Calculations on monoclinic Pt3PdGeSi3 in Pm with SevenNet-0 (machine-learned potential) (remark: without LO-TO splitting) yield a highest zone-center phonon of 340 cm⁻¹.
Calculations on Sn2CSiO8 in C2 with PBE yield a shortest distance from Sn to its first shell of neighbours of 1.962 Å and a longest distance from Sn to its first shell of neighbours of 2.016 Å.
Calculations on Ca3PbO in Pm-3m (on the lattice of Ba3PbO) with PBEsol yield a bulk modulus of 7 GPa.
Calculations on rhombohedral ordered Ga0.8Al0.2As in R3m with PBE+D3(BJ) yield an electron effective mass of 0.04 electron masses.
With PBE, we obtain for cubic ZrC a density of states within about 0.2 eV of the Fermi level of 0.154 states/eV per atom and a mean Fermi velocity of 5.639 10⁵ m/s.
Calculations on monoclinic Ga3P2N in Cc (+3% [100] uniaxial strain) with PBEsol yield a volume of 17.0 Å³ per atom.
With LDA, we obtain for tetragonal ScMn5Sn2C2 in I4/mmm a density of states within about 0.2 eV of the Fermi level of 1.301 states/eV per atom, a spin polarisation near the Fermi level of -11.35 % and a largest spin moment on one atom of 2.598 μB.
With PBEsol, we obtain for rhombohedral CsBe2BO3F2 in R32 a volume of 13.5 Å³ per atom. In experiments on it, the volume is 13.58 Å³/atom (293 K, diffraction).
Calculations on orthorhombic Al3As2Sb in Imm2 (+2% strain along the [010] axis, no transverse cell relaxation) with PBEsol (remark: without LO-TO splitting) yield a highest zone-center phonon of 340 cm⁻¹.
Calculations on orthorhombic ordered Si0.5Ge0.5 in Imm2 with GFN1-xTB (tight binding) yield an elastic Debye temperature of 337.6 K.
Calculations on a 2D sheet of ordered Cd0.5Zn0.5F2 (uniaxial Δa/a0 = +2.4%, with a the shortest lattice vector) with PBEsol yield an ionization energy of 8.73 eV.
With LDA, we obtain for orthorhombic ordered Ba0.5Sr0.5RuO3 in Imm2 a volume of 11.9 Å³ per atom.